First-principles data

PBEsol predicts that Pb2HfNbO6 (space group P4/mmm) (+0.75% biaxial strain in the (001) plane) has a V/N of 14 Å³ per atom.
PBE predicts that YAlGa4N6 (space group Cm) has a V/N of 13 Å³ per atom.
PBEsol gives PtGe₃Se₃Te (space group P4/mmm, #123) (uniaxial strain ε = -2% along [110]) a V/N of 21 Å³ per atom.
WC gives 3C-SiC (space group F-43m) a V/N of 11 Å³ per atom. In experiments on SiC (F-43m), the volume is 10.35 Å³/atom (diffraction).
PBEsol predicts that CoCuGaSb (space group Pmc21) (-1% biaxial strain in the (001) plane) has a V/N of 15 Å³ per atom.
PET-OMAD-S (machine-learned potential) gives PbAl (space group R3̄m, #166) a V/N of 25 Å³ per atom.
r2SCAN gives Sn₂BaPAs (space group P4mm, #99) (1.5 GPa) a V/N of 33 Å³ per atom.
LDA gives NaCl-type SnSb (uniaxial strain ε = +2% along [111]) a V/N of 28 Å³ per atom. When unstrained SnSb (Fm-3m) is measured, the volume is 28.79 Å³/atom (diffraction).
LDA gives SiGa (space group Fm-3m) a V/N of 17 Å³ per atom.
r2SCAN gives Os (space group P63/mmc) (at 7.5 GPa) a V/N of 14 Å³ per atom. Experimentally, Os (P63/mmc) at ambient pressure has a volume of 13.98 Å³/atom (diffraction).
PBE+SOC gives rocksalt CsF (space group Fm3̄m, #225) a V/N of 28 Å³ per atom. Measurements on it find a volume of 27.11 Å³/atom (diffraction).
PET-OMat-S (machine-learned potential) predicts that GaInNAs (space group P3m1, #156) (uniaxial strain ε = +1.2% along [11̄00]) has a V/N of 20 Å³ per atom.
PBE predicts that CuBiSeO (space group P4/nmm, #129) (uniaxial strain ε = +0.8% along [100]) has a V/N of 18 Å³ per atom.
SevenNet-0 (machine-learned potential) predicts that CrMo₂Hf (space group P2/m, #10) (remark: doubtful: it relaxed to a cell whose proportions differ from the given one's by over 8%) has a V/N of 16 Å³ per atom.
PW91 gives CaCu5-type Cu₅La a V/N of 16 Å³ per atom.
PET-OMat-S (machine-learned potential) predicts that ZnMg₂O₃ (space group P3̄m1, #164) has a V/N of 10 Å³ per atom.
LDA predicts that CO2 (space group C2/c) has a V/N of 7 Å³ per atom. Experimentally, CO2 (Pa-3) has a volume of 14.82 Å³/atom (150 K, diffraction).
GFN1-xTB (tight binding) gives SnC₂Si₉ (space group P3, #143) ((0001) plane strained biaxially by +1%) a V/N of 18 Å³ per atom.
MACE-MPA-0 (machine-learned potential) gives TiSrO₃ (space group P6₃/mmc, #194) a V/N of 13 Å³ per atom. In experiments on TiSrO3 (Pm-3m), the volume is 11.85 Å³/atom (diffraction).
PBEsol gives Ni₂Co₃Fe₃ (space group Pmmm, #47) a V/N of 11 Å³ per atom.
PBE gives NbTa₂CN₂ (space group Imm2, #44) ((001) plane strained biaxially by -2%) a V/N of 11 Å³ per atom.
PET-OMat-S (machine-learned potential) gives BaSrZrNbO6 (space group F-43m) (+1.6% biaxial strain in the (110) plane) a V/N of 15 Å³ per atom.
r²SCAN+rVV10 predicts that AlGa₅N₆ (space group P3m1, #156) has a V/N of 11 Å³ per atom.
Vashishta (force field) gives moganite (SiO₂) (uniaxial strain ε = -1% along [001]) a V/N of 13 Å³ per atom. In the lab, unstrained SiO2 (C2/c) shows a volume of 12.67 Å³/atom (298 K, diffraction).